{"formula": "ordered Ga0.25Al0.75As", "sg": "R3m, #160", "xc": "DFT (PBE)", "cell volume per atom [A^3/atom]": 23.5}
{"formula": "Al1 Cl6 Na2 Tl1", "sg": "P4/mmm, #123", "xc": "DFT-LDA", "cell volume per atom [A^3/atom]": 28.6}
{"formula": "cubic zirconium monophosphide", "case": "at 7.5 GPa", "expt.": "ZrP (Fm-3m) at ambient pressure: volume = 18.30 Å³/atom (diffraction)", "xc": "PET-OMAD-S (machine-learned potential)", "cell volume per atom [A^3/atom]": 17.1}
{"formula": "Al2 C2 Hf3 Ti1", "sg": "P3m1, #156", "case": "+0.75% biaxial strain in the (10-10) plane", "xc": "r2SCAN meta-GGA", "cell volume per atom [A^3/atom]": 16.1}
{"formula": "CuSnAl2S5", "sg": "P3m1", "xc": "DFT-LDA", "cell volume per atom [A^3/atom]": 17.5}
{"formula": "cubic calcium tin oxide", "expt.": "volume = 10.97 Å³/atom (diffraction)", "xc": "r2SCAN meta-GGA", "cell volume per atom [A^3/atom]": 13.0}
{"formula": "face-centered cubic elemental silver", "expt.": "volume = 16.87 Å³/atom (diffraction)", "xc": "GFN1-xTB (tight binding)", "cell volume per atom [A^3/atom]": 18.9}
{"formula": "Ge1 Nb1 Si1 Ti1", "sg": "Pmmm, #47", "xc": "PET-OMat-S (machine-learned potential)", "cell volume per atom [A^3/atom]": 16.2}
{"formula": "Fe1 Ge1 Lu1 Sn3", "sg": "Cmmm, #65", "xc": "DFT (PBE)", "cell volume per atom [A^3/atom]": 22.2}
{"formula": "Hg1 Mg7 S6 Te2", "sg": "P3m1, #156", "xc": "SevenNet-0 (machine-learned potential)", "cell volume per atom [A^3/atom]": 26.2}
{"formula": "gold", "sg": "Im-3m, #229", "expt.": "Au (Fm-3m): volume = 16.96 Å³/atom (diffraction)", "xc": "DFT (PBEsol)", "cell volume per atom [A^3/atom]": 17.1}
{"formula": "Re1 Sn1 Te4", "sg": "P3m1, #156", "xc": "rev-vdW-DF2", "cell volume per atom [A^3/atom]": 28.4}